Within DFT-r2SCAN, LiNiSn2 (R3m) is found to have a net spin moment of 0.0 μ_B/atom.
Cu2ZnIn2S5 (Cm) was studied in DD-r2SCANH with spin-orbit coupling, where its theoretical energy gap equals 1.1 eV.
The (110) facet of Pu2AlSi2 (Immm) was studied in DFT-r2SCAN, where its surface energy per unit area equals 1.3 J/m².
Within G0W0 with spin-orbit coupling, zircon-type HfSiO4 is found to have a theoretical energy gap of 8.2 eV. Experimentally, HfSiO4 (amorphous) has a band gap of 6.0 eV.
SiS (Pnma) was studied in HSE06+D3 (remark: with a line 97% as strong at 329 cm⁻¹), where its HSE06 frequency of the most intense IR mode equals 309 cm^-1.
Pr2O2Te (I4/mmm) (gap: HSE06, wavelength: 589, thickness: 500) was studied in an independent-particle absorption spectrum (r2SCAN, shifted to HSE06's gap) (remark: 4f levels left out), where its theoretical blueshift of the optical absorption onset from the electronic band gap equals 0.62 eV, its index of refraction at 589 nm equals 2.65 and its birefringence Δn at 589 nm equals 0.269.
The (211) facet of Pd2Se (Pnma) was studied in DFT-r2SCAN, where its work function Φ equals 5.1 eV.
Within DFT-HSE06, RbSr2BiO5 (Immm) is found to have a theoretical energy gap of 2.8 eV.
Within r2SCAN, intrinsic part, bands filled at 300 K, Zr2CAs (P63/mmc) is found to have a r²SCAN intrinsic SHC for a spin current polarized along its flow direction of 5 ħ/e S/cm and a spin Hall conductivity (r2SCAN) of -95 ħ/e S/cm.
NaNi4(CO3)3(OH)3·3H2O (P63) was studied in r2SCAN+U, where its frequency of the lowest-lying optic mode at the zone centre equals 62 cm^-1.
Within r2SCAN+U+rVV10, LiCo8O16 (P-1) (remark: the magnetic order is undecided) is found to have a maximum magnetic moment on an individual atom of 1.04 Bohr magnetons and a saturation magnetisation μ_0M_s of 0.05 T.
Ge3Te2Se (P-3m1) was studied in r2SCAN+rVV10, where its bulk modulus B equals 59 GPa.
SiTeS (P21/c) was studied in DFT-HSE06, where its theoretical direct band gap equals 2.89 eV.
rutile PdF2 (P42/mnm) was studied in DFT-HSE06, where its average volume per atom equals 14 Å³ per atom. Experimentally, it has a volume of 13.87 Å³/atom (diffraction).
Sc3AlO6 (Cmc21) was studied in DFT-r2SCAN, where its net spin moment equals 0.0 μ_B/atom.
AgGe2Te3 (C2/m) was studied in r2SCAN+rVV10, where its average volume per atom equals 28 Å³ per atom.